Simulation summary

LDA predicts that Rh5Re3 (space group Pmm2) has a formation enthalpy of -0.11 eV/atom.
PET-MAD-S 1.6 (machine-learned potential) predicts that InScN2 (space group C2/m) (+1% biaxial strain in the (001) plane) has an energy difference ΔE with respect to the unstrained lattice of 2.975 meV per atom and a ⟨σ_∥⟩ (tension positive) of 3.983 GPa.
r2SCAN+rVV10 predicts that TiWN2 (space group R-3m) (at 3 GPa) has a mean atomic volume of 9.7 A^3/atom.
MACE-MPA-0 (machine-learned potential) predicts that Mn2Sr3O5Br2 (space group I4/mmm) (remark: doubtful: it relaxed to a cell whose proportions differ from the given one's by over 8%) has a Hill-averaged shear modulus G_H of 17.53 GPa, a modulus of elasticity (Hill average) of 44.13 GPa, a c11 of 115.6 GPa, a c12 of 51.54 GPa, a c13 of 8.30 GPa and a c33 of 19.42 GPa.
r²SCAN gives MnTe (space group R-3m) a mean atomic volume of 24.7 A^3/atom. In the lab, MnTe (P63/mmc) shows a volume of 26.62 Å³/atom (diffraction).
GGA-PBEsol predicts that cubic CdS (space group F-43m) (+1.5% biaxial strain in the (111) plane) (remark: doubtful) has a mean electronic dielectric constant ε_∞ of 6.542 and a n_avg (long-wavelength limit, mean over directions) of 2.558. In experiments on unstrained CdS (hawleyite, F-43m), the refractive index is 2.5 (at 589 nm). In experiments on unstrained CdS (zincblende, F-43m), the electronic permittivity is 5.27.
GGA-PBE gives NaCl-type WN (remark: doubtful) a mean carrier speed at the Fermi energy of 8.016 10⁵ m/s.
GGA-PBEsol gives CdNaSb (space group Pnma) (-0.8% biaxial strain in the (001) plane) a mean atomic volume of 26.1 A^3/atom.
GGA-PBE predicts that FeZrP (space group P-62m) has a mass per unit volume of 6.905 g/cm3, a mean nearest-neighbour (NN) spacing of 2.489 Å, a unit-cell parameter a of 6.426 Å, a lattice parameter c of 3.592 Å and an average distance from the Fe site to its 12 nearest neighbors of 2.713 Å.
r²SCAN predicts that HfTiO4 (space group F-43m) (+0.5% biaxial strain in the (001) plane) has a calculated smallest direct gap of 4.562 eV.
SevenNet-0 (machine-learned potential) predicts that GaInAsSb (space group R3m) has a lowest q = 0 optical phonon frequency ν_opt (minus sign if imaginary) of 50.76 cm⁻¹.
GGA-PBE gives Co2OTe (space group P2_1/m) a unit-cell parameter a of 5.707 Å, a unit cell dimension b of 3.413 Å, a lattice parameter c of 6.009 Å, a mass per unit volume of 7.779 g/cm3, a mean nearest-neighbour (NN) spacing of 2.201 Å and a β (conventional cell) of 107.5 °.